rhombohedral BiFeO3 in R3c, at 15 GPa
functional: r2SCAN
largest spin moment on one atom: 3.912 μB
measured: BiFeO3 (R3c): ordered moment = 3.9 μB (for Fe, give or take 0.2, including the spin that spreads onto neighbouring oxygen, at 5 K, by inelastic neutron scattering, on a single crystal)